Calculated properties

| compound | symmetry | case | functional | mean atomic volume [Å³ per atom] | experiment |
|---|---|---|---|---|---|
| WMoTe4 | Pmma | - | optB88-vdW | 27.4 | - |
| ordered Mg₀.₅Zn₀.₅Se | No. 156 | - | optB88-vdW | 25.1 | - |
| InAlO3 | C2/m | - | DFT-LDA | 10.6 | - |
| rutile HfO2 | P42/mnm | +1.2% uniaxial strain along [100] | GGA-PBE | 12.6 | unstrained HfO2 (P21/c): volume = 11.53 Å³/atom (diffraction) |
| MgGeN₂ | No. 156 | - | GGA-PBE | 12.4 | - |
| SrTiO3 | Imma | - | PET-OMat-S (machine-learned potential) | 12.2 | SrTiO3 (Pm-3m): volume = 11.85 Å³/atom (diffraction) |
| Cs3RbCl4 | Cmmm | Cmmm order with 33% unlike pairs | PET-OMat-S (machine-learned potential) | 36.0 | - |
| Hf₃P₂S₃ | No. 189 | uniaxially strained by +2.4% along [11-20] | GGA-PBEsol | 18.9 | - |